Computed values

## Ti3Ga (space group Cmcm), on the lattice of Ti3Pb
LDA results
computed band gap Eg: 0.00 eV

## GaAu2Mg (space group #194)
PBEsol results
atomic volume: 18.0 A^3/atom
expt.: volume = 17.91 Å³/atom (297 K, diffraction)

## C5H4P2O3Se2 (space group P-1), at 2 GPa
evGW0@PBEsol results
computed band gap Eg: 3.17 eV

## TaRbCs2S2Se2 (space group #37)
HSE06 results
energy per atom referenced to the Fmm2 atomic arrangement: -7.731 meV/atom

## HMnOI (space group Cmc21)
evGW@r2SCAN results
computed band gap Eg: 3.36 eV

## FeS6F2 (space group #2), ferromagnetic
r2SCAN+rVV10 results
unit-cell edge length a: 3.650 Å
unit-cell edge length b: 6.685 Å
c-axis lattice parameter: 6.976 Å
crystal density: 2.881 g/cc
mean nearest-neighbour distance: 1.998 Å

## WGeO4 (space group Pnna), -2% biaxial strain in the (001) plane
HSE06 results
computed band gap Eg: 1.82 eV

## AlCu3Ti (space group #63)
SG4 results
enthalpy of formation: -0.24 eV/atom

## PdMnP (space group #59), UUDD spin arrangement
LDA results
magnetic moment: 0.00 Bohr magnetons per atom

## Al2RhIr2MnZr2 (space group #115)
r2SCAN-L results
density of states within about 0.2 eV of the Fermi energy: 0.273 states/eV per atom

## Ni5HfAs (space group #123)
SevenNet-0 (machine-learned potential) results
enthalpy of formation: -0.41 eV/atom

## VMnSc2O6 (space group #146)
MACE-MPA-0 (machine-learned potential) results
atomic volume: 11.7 A^3/atom

## CoIr4Zn (space group P4/mmm), on the lattice of CoPt4Zn
PBEsol results
magnetic moment: 0.23 Bohr magnetons per atom

## Pd8Mo (space group #139), (001) plane strained biaxially by +0.75%
HSE06 results
computed band gap Eg: 0.00 eV

## HgCd3S2Se2 (space group #160)
PET-OMat-S (machine-learned potential) results
lowest zone-center optical phonon frequency (negative if imaginary): 23.69 cm-1

## Nb6MnTl (space group Pm-3)
HSE06 results
atomic volume: 17.3 A^3/atom